crystal  symmetry  system  measured  functional  remark  result
ordered Sr0.5Ca0.5Mg2O3  No. 12  ε_biax = +1.5% in the (001) plane, all other strains zero  -  PET-MAD-S 1.6 (machine-learned potential)  -  energy relative to the unstrained cell 5.050 meV/atom; mean in-plane stress, positive in tension 4.431 GPa
NbNa3Se2Te2  No. 42  -  -  TM  -  mean electron effective mass 0.91 m_e
monoclinic HfO2  P21/c  +3% shear strain between [010] and [001]  -  PBEsol  -  mean electron effective mass 1.27 m_e
bismuth tetroxide  No. 15  ε_biax = +3% in the (001) plane, all other strains zero  unstrained BiO2 (monoclinic, C2/c): optical gap = 2.0 eV (powder, UV-Vis diffuse reflectance)  evGW0@r2SCAN  -  calculated smallest direct gap 2.198 eV
SrGaP2O8  C2/m  -  -  AM05  doubtful: it includes the strain energy of another functional's geometry  formation energy -2.21 eV/atom
Zn2CuPdCa4  No. 187  -  -  rVV10  -  density of states within about 0.2 eV of the Fermi level 0.696 states/eV per atom; shear modulus (Hill average) 11.70 GPa; Young's modulus (Hill average) 31.05 GPa; elastic constant C11 58.76 GPa; elastic constant C12 37.05 GPa; elastic constant C13 17.92 GPa
magnesium boron nitride  No. 123  ε_biax = -0.75% in the (100) plane  -  PBEsol  doubtful: the gap is so narrow that the bands may be crossed or inverted  calculated smallest direct gap 0.252 eV
Co3Ni  P4/mmm  -  -  PBEsol  -  density 9.424 g/cm³; mean distance to the nearest neighbour 2.441 Å; lattice constant a 2.443 Å; lattice constant c 6.951 Å; mean distance from the Co site to its first shell of neighbours 2.558 Å
Sn5Au6  No. 12  -  -  PBEsol  -  formation energy -0.14 eV/atom
Pd5Co3  No. 123  ε_biax = -3% in the (001) plane  -  TM  -  net magnetic moment 0.91 μB/atom
zirconium disilicide  No. 180  -  ZrSi2 (Cmcm): volume = 16.71 Å³/atom (diffraction)  HSE06  -  volume 16.4 Å³/atom
MgO10  No. 123  -  -  vdW-DF-C09  without LO-TO splitting  highest zone-center phonon frequency 1450 cm-1
L21 Ir2MnSi  -  -  -  PBEsol  -  formation energy -0.36 eV/atom
BiMoTi2Zr4  No. 38  -  -  HSE12s  -  calculated band gap 0.00 eV
Ru2ZrN  No. 129  -  -  r2SCAN  doubtful  formation energy -0.74 eV/atom
C3H9ClSi  No. 11  ε_biax = +2% in the (100) plane  unstrained C3H9ClSi (P21/m): volume = 11.72 Å³/atom (157 K, diffraction)  r2SCAN+D3(BJ)  -  volume 11.2 Å³/atom